Computed values

According to DFT-r2SCAN, Pt3PdGe2Si2 (space group Pm) (at 2 GPa) has a volume of 16 Å³ per atom.

At the MACE-MPA-0 (machine-learned potential) level, W3MoSi8 (space group P2/m) (-3.6% biaxial strain in the (010) plane, other dimensions held) shows an energy relative to the unstrained cell of 91.48 meV/atom and a mean in-plane stress, positive in tension of -32.52 GPa.

According to DFT-PBE, RuIr (space group R-3m) has an energy of formation of 0.0 eV per atom.

At the r2SCAN+D3(BJ) level, TaNbW2Se8 (space group Pmm2) (-1.2% biaxial strain in the (010) plane) shows a volume of 21 Å³ per atom.

According to DFT-PBE, Na2LiCo3O6 (space group C2/m) (+3% biaxial strain in the (001) plane) (remark: doubtful) has a theoretical band gap of 0.7 eV.

At the DFT-PBEsol level, Mg2AsI (space group R3m) (+1.5% biaxial strain in the (0001) plane) shows a volume of 32 Å³ per atom.

At the DFT (LDA) level, WMo2VSe8 (space group P-6m2) shows a theoretical band gap of 0.0 eV.

At the DFT-PBEsol level, In3Ga2AlP6 (space group P3m1) (-2.4% biaxial strain in the (0001) plane) shows a volume of 22 Å³ per atom.

At the PBE+D3(BJ) level, tungsten disulfide (space group P63/mmc) (+1% biaxial strain in the (0001) plane) shows a static permittivity of 12.

According to DFT-PBEsol, gallium phosphide (space group R-3m) (+2.4% biaxial strain in the (0001) plane) has a theoretical smallest direct gap of 0.865 eV. In the lab, unstrained GaP (zincblende, F-43m) shows a smallest direct gap of 2.78 eV (300 K, at zone centre).

According to DFT-r2SCAN, MgMn6Sn6 (space group P6/mmm) has a density of states within about 0.4 eV of the Fermi level of 0.536 states/eV per atom, a spin polarisation near the Fermi level of -14.45 % and a largest spin moment on one atom of 2.968 μB. In experiments on it, the ordered moment is 2.32 μB (powder, for Mn, 2 K, neutron diffraction).

According to DFT-PBEsol, PdAuPb4Sb4 (space group C222) (on the lattice of PdAuSn4Sb4) has a mean distance to the nearest neighbour of 2.809 Å and a mean distance from the Pb site to its 4 nearest neighbours of 2.961 Å.